DFT results

* SnCuScS3 (P21/m, #11): PBEsol E_form -1.06 eV per atom
* MgZn7S7Se (P3m1): PET-OMAD-S (machine-learned potential) E_form -0.86 eV per atom
* SnTlAgCl6 (P312, #149): optB88-vdW E_form -1.04 eV per atom
* ordered Mg0.25Zn0.75S0.5Se0.5 (R3m, #160): r²SCAN+rVV10 E_form -1.05 eV per atom
* W3TaTi2 (P3m1, #156): HSE06 (remark: doubtful: it includes the strain energy of another functional's geometry) E_form -0.03 eV per atom
* MgAuPtAl (F-43m): OFR2 E_form -0.68 eV per atom
* ZnIrTaMg (F-43m, #216): r²SCAN+rVV10 E_form -0.38 eV per atom
* ordered Sr0.5Ba0.5O2 (C2/m, #12): WC E_form -2.12 eV per atom
* ordered Mg1.5Zn0.5CuO3 (Pm, #6): r²SCAN+rVV10 E_form -1.91 eV per atom
* NiPtMo2 (Pmm2, #25): rSCAN (remark: doubtful: it includes the strain energy of another functional's geometry) E_form -0.15 eV per atom
* ordered Sn0.25Ge0.75 (Imm2, #44): HSE06 E_form 0.08 eV per atom
* InCuS2 (P3m1, #156): PBEsol E_form -0.45 eV per atom [measured: InCuS2 (I-42d): formation enthalpy -0.5744 eV/atom]
* ReAlSn (I4mm): WC E_form -0.04 eV per atom
* ordered Al0.5Ga0.5As0.25Sb0.75 (Pmm2, #25): PET-MAD-S 1.6 (machine-learned potential) E_form -0.30 eV per atom
* Hg2Be3SSe4 (R3m, #160): PET-OMAD-S (machine-learned potential) E_form -0.48 eV per atom
* Rh5Al (P4/mmm): LAK E_form -0.32 eV per atom
* ordered Sc0.5In0.25Al0.25N (P2/m, #10): N12 E_form -0.93 eV per atom
* Na4HF3 (Pm-3m, #221): r2SCAN E_form -2.28 eV per atom
* MgCaSeS (Amm2, #38): SevenNet-0+D3(BJ) (machine-learned potential) E_form -1.71 eV per atom
* ordered Hg0.4Mg0.6S0.4Te0.6 (Imm2, #44): BEEF-vdW E_form -0.69 eV per atom
* K3Cl2Br (P-3m1, #164): PBEsol E_form -1.96 eV per atom
* W3V2Ta2 (R-3m, #166): r2SCAN E_form -0.05 eV per atom
* AlPdCaSi2 (I-4m2, #119): PBEsol E_form -0.67 eV per atom
* Pd2CoRhAs2 (P-4m2, #115): PBEsol E_form -0.41 eV per atom
* ZrWTa2C4 (Cmmm, #65): OFR2 (remark: doubtful: it includes the strain energy of another functional's geometry) E_form -0.63 eV per atom
* AgIrCuAl3 (P2/m): HSE06 (remark: doubtful: it includes the strain energy of another functional's geometry) E_form -0.34 eV per atom
* Ru2W2CN (Imm2, #44): mBEEF (remark: doubtful: it includes the strain energy of another functional's geometry) E_form 0.26 eV per atom
* RhIrMo2 (I4/mmm, #139): r2SCAN E_form -0.26 eV per atom
* Bi2PbZn (I-42d, #122): HSE06 E_form 0.09 eV per atom
* BeZn2SeTeS (Cm): PBEsol E_form -0.61 eV per atom
* CdPbSSe (P-6m2): r2SCAN E_form -0.64 eV per atom
* WVS2Te2 (P3m1, #156): vdW-DF2 E_form -0.44 eV per atom